Computed values

ordered Cd0.25Mg0.25Zn0.5Se [No. 111], ε_biax = +2.4% in the (110) plane
functional: PBE
calculated smallest direct gap: 0.980 eV

ordered KLi4Ta0.5Nb0.5O5 [No. 1], +1.6% (010) biaxial strain, out-of-plane dimension fixed
functional: optB86b-vdW
remark: doubtful
electron effective mass: 5.14 electron masses

Ti6CN5 [P2/m], +1.6% biaxial strain in the (001) plane
functional: PBE
density of states within about 0.4 eV of the Fermi level: 0.387 states/eV per atom

niobium monophosphide [No. 109]
functional: PBE
volume: 16.0 Å³ per atom

WNbS4 [No. 187]
functional: SevenNet-l3i5 (machine-learned potential)
remark: doubtful: it includes the strain energy of another functional's geometry
formation energy: -0.90 eV per atom

VNbN2 [No. 187]
functional: MACE-MPA-0 (machine-learned potential)
energy relative to the Pmm2 order: -12.39 meV/atom

SnTlLiP2 [No. 115]
functional: MACE-MPA-0 (machine-learned potential)
elastic constant C11: 20.32 GPa
elastic constant C12: 24.45 GPa
elastic constant C13: 23.79 GPa
elastic constant C33: 55.85 GPa
elastic constant C44: -4.16 GPa

cobalt monoaluminide [No. 166], ε_biax = -0.5% in the (0001) plane
functional: PBE
volume: 12.9 Å³ per atom

ordered Mg0.5Zn0.5O [No. 156]
functional: vdW-DF-cx
volume: 12.1 Å³ per atom

Co6TaTi [No. 123]
functional: EAM (force field)
shear modulus (Hill average): 67.95 GPa
Young's modulus (Hill average): 181.6 GPa
elastic constant C11: 236.8 GPa
elastic constant C12: 166.9 GPa
elastic constant C13: 157.1 GPa
elastic constant C33: 230.8 GPa

strontium aluminum niobate [No. 123]
functional: MACE-MPA-0 (machine-learned potential)
remark: without LO-TO splitting
highest zone-center phonon: 695 cm⁻¹

SrNi3Cr4O12 [Im-3]
functional: PBE+U
lattice constant a: 7.406 Å

Ag3Cu3Ni2 [No. 187]
functional: LDA
remark: doubtful: it includes the strain energy of another functional's geometry
formation energy: 0.35 eV per atom

InScAl2O6 [I-42m], on the lattice of YScAl2O6
functional: PBEsol
calculated smallest direct gap: 1.597 eV

Zn7SSe6 [No. 44], +1.2% [100] uniaxial strain
functional: Stillinger-Weber (force field)
volume: 22.5 Å³ per atom

B1 silver monofluoride, uniaxial strain ∥ [001]: +2.4%, transverse dimensions constant
functional: revPBE
mean Fermi velocity: 2.184 10⁵ m/s

W2Mo2SSe7 [P3m1], -0.5% biaxial strain in the (0001) plane
functional: PBE+D3(BJ)
hole mass (harmonic mean over directions): 1.038 m_e
energy relative to the unstrained cell: 0.792 meV/atom
mean in-plane stress, positive in tension: -1.191 GPa

AlGa2B3N6 [No. 38], pressure: 1.5 GPa
functional: PBE+D3(BJ)
calculated band gap: 2.22 eV

BN [Fmm2], +3% biaxial strain in the (010) plane
functional: HSE03
calculated band gap: 4.23 eV
experimental value: unstrained BN (adamantine): band gap 6.5 eV (300 K)

ordered PtS0.5Se0.5 [No. 187]
functional: PBE
remark: without LO-TO splitting
highest zone-center phonon: 164 cm⁻¹

FeBi6Ti4O18 [Fmm2]
functional: PBE+U
magnetic moment: 0.14 μB per atom

TaYPb2F12 [No. 21]
functional: PBE0@PBE
calculated band gap: 7.00 eV

rock-salt indium mononitride [No. 225]
functional: PBEsol
Poisson's ratio (Hill average): 0.255
longitudinal speed of sound in a polycrystal: 6.122 km/s
transverse speed of sound in a polycrystal: 3.510 km/s
elastic Debye temperature: 499.3 K
experimental value: InN (P63mc): Debye temperature 660 K (calorimetric, fit over narrow temperature range, heat capacity Debye fit)

NbBiBa2O6 [No. 25]
functional: HSE06@PBE
calculated smallest direct gap: 3.368 eV
experimental value: NbBiBa2O6 (double perovskite, R-3): smallest direct gap 3.24 eV (film, UV-vis transmission and reflection)

Mo2WNbSe8 [No. 156]
functional: LDA
remark: doubtful: it includes the strain energy of another functional's geometry
formation energy: -0.69 eV per atom

TaW2 [I4/mmm]
functional: PBE
bulk modulus: 266 GPa

InGa2Al3N6 [P3m1], -2.4% biaxial strain in the (10-10) plane
functional: r2SCAN
energy relative to the unstrained cell: 16.65 meV/atom
mean in-plane stress, positive in tension: -9.827 GPa

wurtzite magnesium telluride, pressure: 3 GPa
functional: PBE
remark: without LO-TO splitting
highest zone-center phonon: 278 cm⁻¹

NiCo2PdO4 [No. 10], ε_biax = -2.25% in the (100) plane
functional: CHGNet 0.3.0 (machine-learned potential)
volume: 10.4 Å³ per atom

ordered Sn0.5Ge0.25Si0.25 [No. 115], pressure: 4.5 GPa
functional: r2SCAN+SOC
volume: 26.3 Å³ per atom

AuAl2 [No. 140]
functional: PBEsol
density of states within about 0.2 eV of the Fermi level: 0.352 states/eV per atom

Ni2Pt2Co2RuMn [No. 123], -3.6% (001) biaxial strain, out-of-plane dimension fixed
functional: r2SCAN
magnetic moment: 1.25 μB per atom